Relaxed structures from a DFT study of interstitial Ni in As2Se3 (P21/c)

They can include metastable forms and reference structures, such as a clean host or a free molecule. Learned potentials proposed many of the starting structures, and made any amorphous part.

A periodic cell (As24NiSe36, charge +1, atomic moments summing to 0.9 μB), relaxed in r2SCAN+rVV10 with forces of up to 0.18 eV/Å left:
61
Lattice="0 9.9959 0 0.1042 0 12.0943 12.9675 0 0.0064" pbc="T T T"
As 3.747 6.742 0.141
As 8.011 6.669 0.125
As 12.375 6.867 0.167
Se 8.539 8.759 1.144
Se 4.417 8.787 1.183
Se 0.125 8.959 1.256
Se 6.263 1.963 1.466
Se 10.737 1.965 1.529
Se 1.974 2.055 1.487
Se 2.186 5.95 1.85
Se 6.494 5.842 1.86
Se 10.915 6.014 1.865
Ni 11.511 9.988 2.655
As 10.143 8.105 2.799
As 1.733 8.039 2.936
As 5.946 7.968 2.874
As 4.909 3.006 3.197
As 9.195 2.964 3.19
As 0.571 3.061 3.198
Se 4.31 0.901 4.218
Se 8.665 0.855 4.236
Se 12.933 0.904 4.267
Se 0.281 7.046 4.598
Se 4.531 6.968 4.599
Se 8.901 7.087 4.626
Se 6.551 3.775 4.814
Se 10.719 3.851 4.847
Se 2.106 3.791 4.889
As 7.105 1.74 5.933
As 2.825 1.756 5.943
As 11.33 1.838 5.972
As 1.685 8.246 6.219
As 5.951 8.219 6.173
As 10.338 8.271 6.228
Se 6.643 6.161 7.19
Se 11.004 6.201 7.236
Se 2.291 6.179 7.253
Se 4.22 3 7.521
Se 8.499 2.963 7.536
Se 12.785 3.01 7.53
Se 0.168 9.115 7.922
Se 4.474 9.062 7.913
Se 8.787 9.075 7.926
As 3.878 6.942 8.909
As 8.195 6.931 8.877
As 12.533 7.004 8.936
As 7.092 1.922 9.244
As 2.793 1.989 9.232
As 11.418 1.941 9.255
Se 2.209 4.101 10.246
Se 6.564 4.038 10.277
Se 10.791 4.039 10.275
Se 6.754 7.905 10.589
Se 2.485 7.986 10.625
Se 11.082 8.024 10.63
Se 8.672 1.097 10.895
Se 4.333 1.175 10.91
Se 13.034 1.207 10.899
As 9.281 3.137 11.944
As 4.99 3.219 11.963
As 0.679 3.263 11.954

A periodic cell (As24NiSe36, charge +1, atomic moments summing to 0.9 μB), relaxed in r2SCAN+rVV10 with forces of up to 0.10 eV/Å left:
61
Lattice="0 9.9959 0 0.1042 0 12.0943 12.9675 0 0.0064" pbc="T T T"
As 3.645 6.747 0.169
As 7.923 6.689 0.155
As 12.295 6.87 0.177
Se 4.304 8.788 1.218
Se 8.466 8.783 1.159
Se 0.043 8.962 1.241
Se 6.286 1.977 1.443
Se 10.727 2.048 1.494
Se 1.983 2.069 1.454
Se 2.079 5.949 1.878
Se 6.407 5.855 1.881
Se 10.828 6.026 1.884
Ni 11.416 0.021 2.662
As 10.076 8.114 2.811
As 1.609 8.046 2.947
As 5.852 7.98 2.895
As 4.912 3.019 3.163
As 0.593 3.075 3.177
As 9.209 3.05 3.172
Se 4.315 0.919 4.192
Se 8.68 0.915 4.155
Se 12.923 0.933 4.244
Se 4.447 6.956 4.611
Se 0.169 7.053 4.622
Se 8.83 7.107 4.635
Se 6.528 3.783 4.81
Se 10.759 3.887 4.837
Se 2.134 3.797 4.87
As 2.814 1.746 5.917
As 7.127 1.748 5.895
As 11.332 1.859 5.955
As 5.863 8.203 6.19
As 1.586 8.252 6.238
As 10.251 8.298 6.242
Se 6.543 6.153 7.223
Se 2.174 6.181 7.274
Se 10.9 6.231 7.265
Se 4.223 2.976 7.498
Se 8.493 2.967 7.512
Se 12.799 3.021 7.511
Se 4.384 9.044 7.929
Se 0.079 9.122 7.947
Se 8.675 9.06 7.937
As 3.768 6.934 8.93
As 8.092 6.923 8.909
As 12.432 7.018 8.969
As 7.107 1.903 9.226
As 2.809 1.967 9.221
As 11.424 1.969 9.239
Se 6.566 4.028 10.238
Se 2.238 4.095 10.215
Se 10.804 4.081 10.238
Se 6.655 7.905 10.62
Se 2.396 7.994 10.649
Se 10.987 8.043 10.666
Se 8.7 1.119 10.878
Se 4.354 1.157 10.897
Se 13.026 1.233 10.89
As 5.001 3.212 11.933
As 9.278 3.184 11.898
As 0.697 3.289 11.924

A periodic cell (As24NiSe36, charge -2), relaxed in r2SCAN+rVV10 with forces of up to 0.21 eV/Å left:
61
Lattice="0 9.9959 0 0.1042 0 12.0943 12.9675 0 0.0064" pbc="T T T"
As 3.671 6.303 0.046
As 8.154 6.734 0.156
As 12.615 6.69 0.214
Se 0.059 8.848 1.181
Se 8.85 8.806 1.16
Se 4.697 9.035 1.312
Se 1.89 1.907 1.484
Se 10.527 2.062 1.487
Se 6.285 2.168 1.464
Se 1.984 5.54 1.577
Se 6.681 5.92 1.878
Se 10.998 5.89 1.884
Ni 3.199 7.425 1.948
As 10.436 8.037 2.842
As 6.198 8.142 2.87
As 1.638 8.669 2.99
As 0.499 2.978 3.189
As 4.805 3.09 3.162
As 9.104 3.083 3.204
Se 4.249 0.956 4.176
Se 8.527 0.965 4.217
Se 12.823 0.913 4.297
Se 4.559 7.161 4.408
Se 0.357 7.188 4.513
Se 9.011 7.04 4.576
Se 2.061 3.821 4.827
Se 6.336 3.879 4.864
Se 10.644 3.892 4.881
As 2.732 1.771 5.891
As 6.973 1.803 5.908
As 11.301 1.855 5.954
As 6.022 8.226 6.162
As 10.415 8.24 6.189
As 1.698 8.275 6.196
Se 2.331 6.182 7.168
Se 6.725 6.205 7.207
Se 11.038 6.193 7.244
Se 4.12 2.946 7.529
Se 8.388 2.987 7.528
Se 12.765 2.999 7.545
Se 4.531 9.048 7.902
Se 0.176 9.099 7.934
Se 8.858 9.095 7.885
As 3.899 6.921 8.863
As 8.283 6.99 8.909
As 12.581 6.989 8.961
As 2.744 1.797 9.207
As 7.008 1.932 9.242
As 11.357 1.98 9.248
Se 2.172 3.929 10.184
Se 6.38 4.057 10.213
Se 10.773 4.087 10.27
Se 2.549 7.859 10.62
Se 6.823 7.926 10.636
Se 11.166 7.947 10.649
Se 4.301 1.072 10.897
Se 8.59 1.198 10.921
Se 12.893 1.152 10.913
As 0.66 3.186 11.943
As 4.872 3.203 11.922
As 9.228 3.268 11.962

A periodic cell (As48NiSe72, charge -2), relaxed in r2SCAN+rVV10:
121
Lattice="0.1042 9.9959 12.0943 -0.1042 9.9959 -12.0943 -12.9675 9.9959 -0.0064" pbc="T T T"
Se -2.529 12.004 -10.64
Se -6.396 15.886 -10.258
As -11.353 17.973 -9.279
As -3.886 13.033 -8.887
Se -0.167 10.847 -7.901
Se -4.507 10.906 -7.925
Se -12.767 16.974 -7.558
Se -8.402 16.988 -7.55
Se -6.654 13.799 -7.221
Se -2.271 13.775 -7.245
As -6.028 11.723 -6.196
As -1.672 11.715 -6.186
As -10.356 21.712 -6.177
As -11.349 18.201 -5.962
As -2.666 8.221 -5.923
As -7.028 18.227 -5.935
Se -2.03 6.174 -4.863
Se -10.703 16.144 -4.938
Se -6.382 16.179 -4.88
Se -2.076 16.159 -4.872
Se -8.943 12.913 -4.59
Se -4.634 12.949 -4.588
Se -0.286 12.948 -4.58
Se -8.967 22.951 -4.574
Se -4.189 9.075 -4.215
Se -12.837 19.066 -4.233
Se -8.569 19.06 -4.234
Se -4.223 19.071 -4.197
As -4.769 6.953 -3.232
As -0.448 6.969 -3.175
As -9.144 16.929 -3.243
As -0.511 16.941 -3.202
As -4.842 16.969 -3.182
As -10.343 11.797 -2.916
As -6.038 11.915 -2.868
As -1.707 11.943 -2.855
As -6.049 21.941 -2.855
As -10.349 21.929 -2.828
Se -10.909 13.919 -1.916
Se -6.678 14.023 -1.871
Se -2.333 14.06 -1.871
Se -10.962 24.054 -1.86
Se -2.272 4.083 -1.842
Se -6.185 7.93 -1.487
Se -1.841 7.954 -1.473
Se -10.505 17.842 -1.489
Se -6.273 17.937 -1.452
Se -1.938 17.907 -1.457
Se -8.761 11.045 -1.259
Se -0.15 1.115 -1.217
Se -4.451 11.148 -1.205
Se -0.152 11.161 -1.181
Se -8.775 21.152 -1.156
Se -4.466 21.191 -1.181
As -12.404 13.141 -0.161
As -8.195 13.133 -0.176
As -3.807 3.261 -0.141
As -3.84 13.209 -0.144
As -12.476 23.216 -0.133
As -8.13 23.245 -0.142
As -9.279 16.256 -0.003
As -4.762 6.729 0.112
As -4.87 16.666 0.134
As -0.524 16.678 0.114
As -9.134 26.693 0.113
As -0.343 6.675 0.18
Se -12.815 28.733 1.135
Se -8.489 8.761 1.16
Se -4.119 8.772 1.172
Se -4.181 18.739 1.166
Se -12.946 18.817 1.207
Se -8.234 19.039 1.311
Se -11.044 11.836 1.439
Se -6.756 11.937 1.442
Se -2.447 11.997 1.472
Se -11.092 21.992 1.471
Se -6.648 22.162 1.454
Se -10.921 15.533 1.57
Ni -9.776 17.463 1.841
Se -10.641 25.848 1.838
Se -1.956 5.85 1.861
Se -6.317 15.857 1.861
Se -2 15.854 1.863
As -6.891 8.006 2.82
As -2.523 7.981 2.838
As -2.593 17.987 2.832
As -6.785 18.084 2.875
As -11.332 18.638 2.968
As -12.405 12.942 3.145
As -8.179 12.955 3.151
As -3.88 13.01 3.189
As -12.516 22.949 3.22
As -8.121 23.056 3.188
Se -8.717 20.908 4.125
Se -8.733 10.849 4.207
Se -4.441 10.889 4.199
Se -0.155 10.86 4.273
Se -12.56 17.148 4.515
Se -8.426 17.155 4.469
Se -3.986 6.982 4.57
Se -3.974 16.998 4.577
Se -10.847 13.761 4.81
Se -6.618 13.787 4.821
Se -10.922 23.765 4.845
Se -2.342 13.849 4.856
As -5.961 11.747 5.907
As -1.679 11.81 5.94
As -10.206 21.715 5.871
As -6.954 18.202 6.148
As -2.598 8.215 6.169
As -11.263 18.276 6.195
Se -10.642 16.189 7.199
Se -6.264 16.16 7.208
Se -4.565 12.977 7.506
Se -0.215 12.972 7.51
Se -8.403 19.033 7.918
Se -12.807 19.075 7.949
As -9.043 16.908 8.864
As -1.611 11.962 9.235
Se -6.55 14.075 10.198
Se -10.445 17.895 10.611

A periodic cell (As24NiSe36, charge -2), relaxed in r2SCAN+rVV10 with forces of up to 0.11 eV/Å left:
61
Lattice="0 9.9959 0 0.1042 0 12.0943 12.9675 0 0.0064" pbc="T T T"
As 8.236 6.772 0.016
As 3.672 6.674 0.223
As 12.632 6.727 0.267
Se 4.581 8.953 1.139
Se 8.718 8.779 1.215
Se 0.095 8.871 1.28
Se 6.329 2.019 1.447
Se 1.993 1.919 1.496
Se 10.637 2.031 1.49
Se 6.659 5.744 1.579
Se 2.037 5.602 1.657
Se 10.96 5.884 1.867
Ni 3.511 7.353 2.475
As 5.865 7.704 2.737
As 10.357 8.01 2.835
As 4.904 3.034 3.149
As 1.635 8.616 3.081
As 0.611 3.014 3.193
As 9.215 3.063 3.198
Se 4.311 0.931 4.195
Se 8.652 0.944 4.212
Se 12.911 0.952 4.306
Se 8.938 7.037 4.565
Se 0.325 7.14 4.553
Se 4.134 6.746 4.708
Se 6.451 3.824 4.827
Se 2.165 3.817 4.852
Se 10.728 3.919 4.877
As 2.794 1.749 5.906
As 7.102 1.78 5.905
As 11.395 1.888 5.969
As 5.673 8.164 6.016
As 1.665 8.204 6.248
As 10.383 8.215 6.158
Se 6.509 6.223 7.161
Se 10.965 6.201 7.292
Se 2.151 6.153 7.404
Se 4.212 2.959 7.503
Se 8.479 3.016 7.515
Se 12.855 3.041 7.561
Se 8.768 9.127 7.776
Se 0.072 9.126 7.925
Se 4.35 9.073 7.91
As 8.15 7.032 8.764
As 3.75 7.003 9.011
As 12.508 7.044 9.004
As 2.816 1.898 9.206
As 7.131 1.943 9.245
As 11.492 1.983 9.278
Se 6.524 4.054 10.232
Se 2.318 4.037 10.258
Se 10.891 4.1 10.282
Se 6.837 7.98 10.579
Se 2.365 8.005 10.738
Se 11.13 7.997 10.723
Se 4.403 1.138 10.865
Se 0.098 1.19 10.914
Se 8.716 1.175 10.913
As 4.989 3.216 11.941
As 0.794 3.24 11.983
As 9.357 3.238 11.959

A periodic cell (As24NiSe36, charge -2), relaxed in r2SCAN+rVV10 with forces of up to 0.11 eV/Å left:
61
Lattice="0 9.9959 0 0.1042 0 12.0943 12.9675 0 0.0064" pbc="T T T"
As 3.754 6.844 0.041
As 8.098 6.769 0.14
As 12.496 6.952 0.179
Se 8.855 8.773 1.221
Se 4.342 8.872 1.197
Se 12.921 9.021 1.274
Se 6.236 2.046 1.478
Se 1.917 2.123 1.466
Se 10.664 2.069 1.497
Se 2.576 5.425 1.596
Se 6.547 5.967 1.83
Se 11.135 5.915 1.955
Ni 0.526 5.682 2.451
As 1.392 7.847 2.815
As 5.912 8.077 2.827
As 10.372 8.055 2.963
As 0.465 3.355 3.084
As 4.801 3.022 3.203
As 9.268 3.052 3.251
Se 4.177 0.896 4.156
Se 8.608 0.923 4.208
Se 0.132 0.63 4.582
Se 0.039 6.943 4.634
Se 4.544 7.022 4.553
Se 8.908 6.999 4.605
Se 2.058 3.864 4.817
Se 10.868 3.735 4.885
Se 6.402 3.807 4.858
As 2.588 1.743 5.831
As 7.074 1.769 5.911
As 11.519 1.624 5.978
As 1.495 8.307 6.128
As 5.945 8.251 6.146
As 10.329 8.191 6.222
Se 2.244 6.217 7.212
Se 6.598 6.215 7.238
Se 10.886 6.128 7.308
Se 4.175 2.971 7.422
Se 8.485 2.979 7.517
Se 12.835 3.001 7.564
Se 4.415 9.13 7.811
Se 8.768 9.106 7.872
Se 13.005 9.064 7.918
As 3.797 7.01 8.839
As 8.194 7.001 8.89
As 12.48 6.945 8.955
As 2.808 1.975 9.142
As 7.075 2.003 9.254
As 11.439 2.021 9.282
Se 2.307 4.097 10.146
Se 6.508 4.111 10.262
Se 10.788 4.129 10.293
Se 6.833 8.026 10.642
Se 11.07 8.028 10.594
Se 2.42 8.054 10.576
Se 4.366 1.173 10.843
Se 8.646 1.216 10.948
Se 13.011 1.277 10.936
As 4.923 3.223 11.934
As 0.771 3.356 11.918
As 9.307 3.255 12.011

A periodic cell (As24NiSe36, charge -1, atomic moments summing to 0.6 μB), relaxed in r2SCAN+rVV10 with forces of up to 0.13 eV/Å left:
61
Lattice="0 9.9959 0 0.1042 0 12.0943 12.9675 0 0.0064" pbc="T T T"
As 3.711 6.771 0.112
As 8.113 6.758 0.109
As 12.48 6.779 0.142
Se 4.415 8.816 1.161
Se 8.76 8.805 1.164
Se 0.108 8.859 1.173
Se 6.209 2.046 1.392
Se 1.953 2.003 1.493
Se 10.536 1.978 1.482
Se 6.577 5.914 1.803
Se 10.929 5.931 1.837
Se 2.22 5.952 1.858
As 5.971 8.017 2.821
As 10.342 8.041 2.84
As 1.647 8.074 2.877
As 4.817 3.002 3.128
As 0.517 3.053 3.149
As 9.15 2.99 3.217
Se 4.226 0.864 4.105
Se 12.936 0.937 4.249
Se 8.6 0.888 4.257
Se 4.584 6.963 4.536
Se 0.238 7.028 4.564
Se 8.955 7.02 4.565
Se 6.398 3.79 4.806
Se 2.087 3.853 4.777
Se 10.75 3.808 4.861
As 2.673 1.726 5.773
As 7.024 1.763 5.905
As 11.478 1.811 5.95
As 5.985 8.164 6.145
As 1.689 8.209 6.153
As 10.363 8.225 6.179
Se 6.691 6.134 7.204
Se 11.01 6.162 7.219
Se 2.385 5.933 7.34
Se 4.074 2.861 7.441
Se 8.418 2.969 7.523
Se 12.948 3.193 7.617
Se 0.202 9.044 7.843
Se 4.431 8.97 7.815
Se 8.829 9.076 7.876
Ni 2.149 3.701 8.49
As 3.891 6.882 8.938
As 12.584 6.919 8.893
As 8.244 6.955 8.872
As 2.653 1.555 9.052
As 7.012 1.976 9.25
As 11.502 2.065 9.242
Se 6.394 4.09 10.224
Se 10.844 4.112 10.328
Se 2.17 4.466 10.613
Se 2.489 8.046 10.588
Se 6.833 7.977 10.585
Se 11.173 7.953 10.602
Se 0.156 1.246 10.821
Se 4.177 1.21 10.883
Se 8.623 1.206 10.886
As 4.793 3.297 11.897
As 9.263 3.229 11.985
As 0.644 3.268 12.032

A periodic cell (As24NiSe36), relaxed in r2SCAN+rVV10:
61
Lattice="0 9.9959 0 0.1042 0 12.0943 12.9675 0 0.0064" pbc="T T T"
As 12.457 6.748 0.136
As 3.83 6.753 0.129
As 8.138 6.757 0.129
Se 0.155 8.781 1.205
Se 4.474 8.807 1.178
Se 8.788 8.809 1.183
Se 6.246 2.036 1.46
Se 10.547 2.045 1.483
Se 1.95 2.053 1.493
Se 2.319 5.91 1.845
Se 6.617 5.924 1.846
Se 10.938 5.907 1.851
As 1.739 8.022 2.859
As 6.035 8.033 2.863
As 10.338 8.012 2.864
As 4.822 3.027 3.188
As 9.121 3.039 3.197
As 0.528 3.058 3.191
Se 12.897 0.913 4.126
Se 4.256 0.904 4.186
Se 8.539 0.901 4.167
Se 0.339 7.018 4.583
Se 4.629 7.009 4.578
Se 8.932 6.979 4.574
Se 2.097 3.812 4.869
Se 6.376 3.811 4.876
Se 10.686 3.808 4.881
As 11.361 1.721 5.837
As 2.714 1.739 5.886
As 7.046 1.754 5.902
As 1.76 8.23 6.158
As 6.03 8.229 6.189
As 10.325 8.232 6.161
Se 6.691 6.179 7.236
Se 2.342 6.196 7.255
Se 11.049 6.219 7.26
Se 12.772 2.922 7.437
Se 4.1 2.954 7.509
Se 8.446 2.955 7.521
Se 0.086 9.174 7.74
Se 4.518 9.081 7.901
Se 8.834 9.082 7.892
Ni 0.539 1.174 8.827
As 3.934 6.967 8.911
As 8.255 6.967 8.908
As 12.586 7.051 8.934
As 2.672 1.998 9.242
As 7.041 1.953 9.245
As 11.317 1.839 9.272
Se 6.419 4.07 10.22
Se 2.113 4.114 10.288
Se 10.892 4.058 10.251
Se 2.529 7.987 10.625
Se 6.844 7.988 10.62
Se 11.161 8.018 10.643
Se 4.225 1.178 10.933
Se 8.598 1.224 10.944
Se 12.925 1.119 11.069
As 9.318 3.295 11.935
As 4.921 3.238 11.954
As 0.622 3.282 12.006

A periodic cell (As24NiSe36, charge +3, net moment 1 μB), relaxed in HSE06:
61
Lattice="0 9.9959 0 0.1042 0 12.0943 12.9675 0 0.0064" pbc="T T T"
As 12.537 6.87 0.116
As 3.8 6.69 0.154
As 8.061 6.751 0.181
Se 4.4 8.791 1.102
Se 8.663 8.806 1.206
Se 0.327 8.895 1.281
Se 1.997 2.005 1.362
Se 6.188 1.966 1.465
Se 10.564 2.028 1.452
Se 6.449 5.971 1.83
Se 11.057 6.09 1.848
Se 2.312 5.853 1.867
As 5.957 8.057 2.879
As 10.258 8.128 2.859
As 1.878 7.931 2.955
As 4.826 2.991 3.202
As 9.259 3.063 3.191
As 0.351 2.882 3.276
Se 12.878 0.746 4.243
Se 4.23 0.897 4.208
Se 8.675 0.987 4.218
Se 0.361 7.046 4.6
Se 4.581 7.029 4.579
Se 8.951 7.029 4.564
Se 11.045 3.756 4.724
Se 1.961 3.735 4.828
Se 6.392 3.78 4.849
As 2.673 1.703 5.869
As 11.411 1.709 5.93
As 7.087 1.757 5.883
As 10.305 8.212 6.206
As 1.75 8.252 6.213
As 5.98 8.256 6.164
Se 10.992 6.185 7.24
Se 2.461 6.223 7.259
Se 6.36 6.209 7.362
Se 4.062 2.91 7.482
Se 8.437 2.943 7.526
Se 12.813 2.933 7.514
Se 4.507 9.211 7.849
Se 8.72 8.984 7.872
Se 0.196 9.06 7.875
As 4.069 7.075 8.812
As 8.134 6.91 8.901
As 12.561 6.968 8.887
As 2.547 2.024 9.129
As 7.131 1.84 9.23
As 11.434 1.907 9.214
Se 6.327 3.875 10.242
Se 2.114 4.102 10.216
Se 10.947 3.994 10.262
Se 6.824 7.944 10.638
Se 11.204 7.998 10.625
Se 2.429 7.945 10.721
Se 4.1 1.062 10.803
Se 8.726 1.168 10.885
Se 12.989 1.167 10.989
As 9.328 3.223 11.909
As 0.629 3.265 11.932
As 4.85 3.089 11.975
Ni 2.267 9.974 12.088

A periodic cell (As24NiSe36, charge +2, net moment 2 μB), relaxed in HSE06 with forces of up to 0.12 eV/Å left:
61
Lattice="0 9.9959 0 0.1042 0 12.0943 12.9675 0 0.0064" pbc="T T T"
Ni 2.166 9.992 0.006
As 12.515 6.828 0.138
As 3.793 6.692 0.162
As 8.087 6.769 0.172
Se 4.388 8.804 1.087
Se 8.721 8.818 1.193
Se 0.294 8.852 1.276
Se 1.991 2.093 1.444
Se 6.189 2.011 1.478
Se 10.549 2.04 1.486
Se 6.475 6.015 1.84
Se 2.317 5.862 1.887
Se 11.039 6.05 1.87
As 5.961 8.099 2.882
As 10.29 8.111 2.863
As 1.84 7.951 2.957
As 0.422 2.945 3.239
As 4.829 3.039 3.215
As 9.194 3.062 3.212
Se 12.887 0.829 4.224
Se 4.231 0.939 4.205
Se 8.598 0.964 4.202
Se 0.352 7.039 4.61
Se 4.63 7.058 4.601
Se 8.951 7.054 4.569
Se 10.837 3.785 4.836
Se 1.989 3.77 4.853
Se 6.392 3.807 4.869
As 2.688 1.736 5.883
As 11.372 1.718 5.902
As 7.069 1.772 5.896
As 10.331 8.22 6.211
As 1.741 8.252 6.217
As 6.026 8.271 6.207
Se 11.003 6.183 7.24
Se 2.441 6.221 7.252
Se 6.563 6.204 7.271
Se 4.077 2.948 7.492
Se 8.446 2.937 7.54
Se 12.769 2.93 7.507
Se 0.201 9.048 7.899
Se 8.802 9.026 7.906
Se 4.51 9.155 7.886
As 8.203 6.929 8.898
As 4.009 7.04 8.868
As 12.565 6.95 8.896
As 2.59 2.034 9.144
As 7.107 1.881 9.245
As 11.438 1.887 9.224
Se 6.356 3.939 10.24
Se 2.114 4.119 10.22
Se 10.924 3.963 10.276
Se 6.848 7.951 10.626
Se 11.209 7.979 10.635
Se 2.44 7.894 10.661
Se 4.137 1.138 10.826
Se 8.678 1.178 10.916
Se 13.007 1.191 11.022
As 9.305 3.225 11.945
As 0.637 3.298 11.948
As 4.883 3.16 11.974

A periodic cell (As24NiSe36, charge +1, net moment 1 μB), relaxed in HSE06:
61
Lattice="0 9.9959 0 0.1042 0 12.0943 12.9675 0 0.0064" pbc="T T T"
As 12.551 6.826 0.14
As 3.853 6.691 0.187
As 8.14 6.738 0.176
Se 4.475 8.765 1.176
Se 8.768 8.799 1.18
Se 0.312 8.869 1.224
Se 1.906 2.078 1.397
Se 6.149 1.995 1.46
Se 10.508 2.063 1.46
Se 2.332 5.889 1.887
Se 6.601 5.923 1.865
Se 11.067 6.047 1.872
As 1.836 7.99 2.92
As 6.056 8.024 2.876
As 10.342 8.116 2.859
As 0.43 2.966 3.194
As 4.784 3.014 3.194
As 9.139 3.061 3.191
Se 4.19 0.912 4.181
Se 12.851 0.866 4.194
Se 8.561 0.956 4.181
Se 4.661 7.024 4.586
Se 0.363 7.051 4.588
Se 9.005 7.057 4.568
Se 1.992 3.76 4.838
Se 10.746 3.796 4.833
Se 6.34 3.779 4.862
As 2.666 1.722 5.874
As 7.017 1.735 5.874
As 11.343 1.745 5.884
As 1.75 8.238 6.208
As 6.041 8.218 6.204
As 10.37 8.23 6.213
Se 2.426 6.203 7.247
Se 11.043 6.186 7.228
Se 6.641 6.169 7.256
Se 4.054 2.909 7.494
Se 8.38 2.908 7.522
Se 12.725 2.939 7.502
Se 0.229 9.048 7.903
Se 8.825 9.006 7.907
Se 4.531 9.092 7.894
As 8.246 6.904 8.902
As 12.6 6.947 8.897
As 3.988 6.993 8.892
As 7.042 1.848 9.23
As 11.33 1.938 9.212
As 2.581 1.97 9.163
Se 6.315 3.914 10.219
Se 10.783 4.034 10.229
Se 2.086 4.07 10.197
Se 6.877 7.903 10.632
Se 11.236 7.967 10.63
Se 2.511 7.882 10.688
Se 4.105 1.094 10.862
Se 8.618 1.171 10.91
Se 12.908 1.197 10.916
As 9.241 3.23 11.92
As 0.565 3.27 11.898
As 4.832 3.137 11.952
Ni 2.26 9.979 12.089

A periodic cell (As24NiSe36, charge -1, net moment 1 μB), relaxed in HSE06 with forces of up to 0.12 eV/Å left:
61
Lattice="0 9.9959 0 0.1042 0 12.0943 12.9675 0 0.0064" pbc="T T T"
As 3.883 6.655 0.165
As 8.191 6.787 0.158
As 12.579 6.893 0.155
Se 4.371 8.786 1.197
Se 8.895 8.819 1.177
Se 0.19 8.911 1.289
Se 1.932 2.096 1.493
Se 6.196 2.131 1.462
Se 10.535 2.058 1.505
Se 11.067 5.95 1.833
Se 2.276 5.861 1.937
Se 6.69 6.012 1.881
As 10.443 8.033 2.849
As 6.006 8.118 2.812
As 1.737 8.044 2.898
As 0.543 3.05 3.217
As 4.819 3.076 3.213
As 9.159 3.059 3.231
Se 12.901 0.95 4.234
Se 4.28 0.962 4.202
Se 8.549 0.966 4.225
Se 0.32 7.038 4.593
Se 9.03 7.036 4.56
Se 4.711 7.066 4.566
Se 2.081 3.793 4.906
Se 6.396 3.839 4.872
Se 10.722 3.807 4.901
As 2.754 1.744 5.922
As 7.03 1.801 5.922
As 11.395 1.771 5.941
As 1.721 8.234 6.172
As 6.116 8.227 6.177
As 10.412 8.213 6.189
Se 2.393 6.19 7.191
Se 6.766 6.189 7.228
Se 11.042 6.179 7.249
Se 8.43 2.958 7.549
Se 4.121 2.894 7.55
Se 12.793 2.922 7.569
Se 4.564 9.074 7.84
Se 0.212 9.057 7.869
Se 8.888 9.055 7.883
As 3.957 6.978 8.838
As 8.314 6.963 8.9
As 12.639 6.951 8.887
As 2.759 1.761 9.209
As 11.419 1.913 9.302
As 7.033 1.97 9.274
Se 10.832 4.033 10.27
Se 6.442 4.075 10.256
Se 2.028 4.212 10.362
Se 2.602 8.028 10.521
Se 6.916 7.953 10.617
Se 11.248 7.954 10.597
Se 4.303 1.177 10.9
Se 8.596 1.21 10.946
Se 12.969 1.169 10.955
Ni 1.858 6.166 11.773
As 4.874 3.27 11.927
As 0.6 3.284 11.979
As 9.286 3.25 11.96

A periodic cell (As24NiSe36, charge -2), relaxed in HSE06 with forces of up to 0.12 eV/Å left:
61
Lattice="0 9.9959 0 0.1042 0 12.0943 12.9675 0 0.0064" pbc="T T T"
As 12.399 6.612 0.144
As 3.831 6.73 0.145
As 8.342 6.713 0.181
Ni 11.325 3.848 0.291
Se 0.055 8.781 1.147
Se 4.526 8.766 1.155
Se 8.819 8.858 1.228
Se 10.562 1.947 1.528
Se 1.925 2.009 1.466
Se 6.243 2.05 1.451
Se 10.9 5.724 1.7
Se 6.735 5.937 1.846
Se 2.269 5.976 1.834
As 1.624 8.104 2.78
As 6.137 8.051 2.811
As 10.354 8.453 2.944
As 0.527 3.041 3.162
As 9.223 2.973 3.239
As 4.86 3.062 3.175
Se 12.972 0.939 4.194
Se 4.266 0.967 4.183
Se 8.629 0.885 4.27
Se 0.276 7.093 4.535
Se 4.727 7.065 4.539
Se 8.97 7.192 4.543
Se 2.102 3.841 4.808
Se 6.398 3.849 4.842
Se 10.816 3.801 4.843
As 2.725 1.801 5.87
As 7.043 1.809 5.906
As 11.455 1.757 5.888
As 1.706 8.207 6.153
As 6.119 8.205 6.183
As 10.325 8.289 6.183
Se 2.401 6.176 7.197
Se 6.711 6.164 7.242
Se 10.985 6.213 7.172
Se 12.853 2.936 7.477
Se 4.103 2.957 7.51
Se 8.461 2.95 7.511
Se 0.215 9.024 7.876
Se 4.551 9.037 7.863
Se 8.814 9.05 7.932
As 3.957 6.945 8.867
As 8.286 6.931 8.92
As 12.529 6.913 8.868
As 2.715 1.93 9.217
As 11.419 1.888 9.152
As 7.177 1.877 9.256
Se 10.93 4.118 10.117
Se 2.082 4.013 10.232
Se 6.462 3.985 10.188
Se 2.558 7.904 10.603
Se 11.145 7.872 10.596
Se 6.929 7.861 10.669
Se 12.956 1.046 10.767
Se 4.276 1.159 10.886
Se 8.809 1.216 10.857
As 0.578 3.08 11.915
As 4.963 3.203 11.903
As 9.306 3.373 11.919
